Task: estimate the r²SCAN result for K3AlSb2O6 (space group P-3m1).
Answer: volume 16 Å³ per atom

Q: What does r²SCAN give for LiPbAlS4 (space group I-4)?
A: The volume is 24 Å³ per atom.

Task: estimate the r2SCAN+rVV10 result for AuScGeTe3 (space group R3m).
Answer: volume 28 Å³ per atom

Q: What does r²SCAN give for Li3LaSbP (space group P2/m)?
A: The volume is 21 Å³ per atom.

Task: estimate the r²SCAN result for Ba2HfO4 (space group I4/mmm).
Answer: volume 17 Å³ per atom

Q: What does r²SCAN give for CuGaAl (space group P4mm)?
A: The volume is 15 Å³ per atom.

Task: estimate the r²SCAN result for BaSrNiCu (space group P6_3mc).
Answer: volume 32 Å³ per atom

Task: estimate the r²SCAN result for LaPaO4 (space group I4_1/amd).
Answer: volume 14 Å³ per atom

Q: What does r2SCAN+D4 give for β-SbBr3?
A: The volume is 35 Å³ per atom.
As measured, it has a volume of 34.31 Å³/atom (diffraction).

Q: What does r²SCAN give for Li2InPb2 (space group I4/mmm)?
A: The volume is 23 Å³ per atom.

Task: estimate the r2SCAN+rVV10 result for Zr8Zn (space group P-62m).
Answer: volume 22 Å³ per atom

Q: What does LDA give for PbTiO3 (space group P4mm)?
A: The volume is 12 Å³ per atom.
When it is measured, the volume is 12.68 Å³/atom (298 K, diffraction).

Q: What does r²SCAN give for Zn4TeBr6 (space group F-43m)?
A: The volume is 35 Å³ per atom.

Q: What does r2SCAN+rVV10 give for NaSrGaH6 (space group F-43m)?
A: The volume is 15 Å³ per atom.

Task: estimate the r²SCAN result for BaHgIn (space group Imm2).
Answer: volume 32 Å³ per atom

Task: estimate the r²SCAN result for NbVB4 (space group Immm).
Answer: volume 9 Å³ per atom

Q: What does r2SCAN+rVV10 give for PbI2 (space group Pnnm)?
A: The volume is 44 Å³ per atom.
As measured, PbI2 (R-3m) has a volume of 41.84 Å³/atom (diffraction).

Q: What does rev-vdW-DF2 give for SbOF3 (space group P-1)?
A: The volume is 14 Å³ per atom.

Task: estimate the r2SCAN+rVV10 result for WOClF (space group Immm).
Answer: volume 16 Å³ per atom

Q: What does r²SCAN give for PdAu2 (space group Immm)?
A: The volume is 17 Å³ per atom.

Task: estimate the r²SCAN result for Th2Al2C3 (space group Pnnm).
Answer: volume 16 Å³ per atom

Q: What does r²SCAN give for thortveitite-type Sc2Ge2O7 (space group C2/m)?
A: The volume is 12 Å³ per atom.

Q: What does r2SCAN+rVV10 give for Cs2B2S3O13 (space group P21/c)?
A: The volume is 15 Å³ per atom.

Q: What does r2SCAN+rVV10 give for NaNbS3 (space group R3c)?
A: The volume is 21 Å³ per atom.